At the SCAN level, Ag2AlInW4O16 (P2) (remark: doubtful: it includes the strain energy of another functional's geometry) shows a formation energy of -2.10 eV/atom.
At the LAK level, rhombohedral intermetallic Ba3Sr2Al9 (R3m, rhombohedral) (remark: doubtful: it includes the strain energy of another functional's geometry) shows a formation energy of -0.22 eV/atom.
According to MACE-MPA-0 (machine-learned potential), rhombohedral hafnium zirconium sulfide HfZr2S3 (R32, rhombohedral) has a formation energy of -1.54 eV/atom.
At the rVV10 level, GeBi2Te4 (R3m) shows a formation energy of -0.18 eV/atom. Experimentally, GeBi2Te4 (alloy, R-3m) has a formation enthalpy of -114 kJ/mol (quantitative DTA).
According to DFT-PBEsol, trigonal BAlAsSb (P3m1, trigonal) has a formation energy of 0.36 eV/atom.
At the PBE+D3(BJ) level, a two-dimensional (2D) nanosheet of monoclinic MoSSe (Cm, monoclinic) (thickness 1 layer) shows a formation energy of -0.75 eV/atom.
At the DFT-PBE level, rhombohedral NaLiTaNbO6 (R3, rhombohedral) (remark: doubtful: it includes the strain energy of another functional's geometry) shows a formation energy of -2.57 eV/atom.
According to SevenNet-0+D3(BJ) (machine-learned potential), Ta2O5 (Cmmm) has a formation energy of -2.87 eV/atom. In experiments on Ta2O5 (phase not stated), the formation enthalpy is -2050 kJ/mol (293 K).
According to DFT-PBEsol, orthorhombic zirconium titanium silicide ZrTiSi2 (Pmc2_1, orthorhombic) has a formation energy of -0.90 eV/atom.
According to DFT-PBE, MgZn3Sn2O8 (R-3m) has a formation energy of -1.60 eV/atom.
According to DFT-PBEsol, monoclinic Al2B3As3P2 (Cm, monoclinic) has a formation energy of -0.10 eV/atom.
According to DFT-PBE, rhombohedral MgCdSnGeO6 (R3, rhombohedral) (remark: doubtful: it includes the strain energy of another functional's geometry) has a formation energy of -1.67 eV/atom.
According to DFT-r2SCAN, Li2CO3 (C2/m) (remark: doubtful: it includes the strain energy of another functional's geometry) has a formation energy of -1.95 eV/atom. Experimentally, Li2CO3 (C2/c) has a formation enthalpy of -293.1 kcal/mol (298 K).
According to rev-vdW-DF2, trigonal cadmium zinc telluride Cd2ZnTe3 (P3m1, trigonal) (remark: doubtful: it includes the strain energy of another functional's geometry) has a formation energy of -0.38 eV/atom.
According to DFT-r2SCAN, InAl3GaSb5 (Pm) (remark: doubtful: it includes the strain energy of another functional's geometry) has a formation energy of -0.23 eV/atom.
According to r2SCAN+rVV10, a two-dimensional (2D) nanosheet of orthorhombic Sn2S3Se (Pmc2_1, orthorhombic) (thickness 1 layer) (remark: doubtful: it includes the strain energy of another functional's geometry) has a formation energy of -0.49 eV/atom.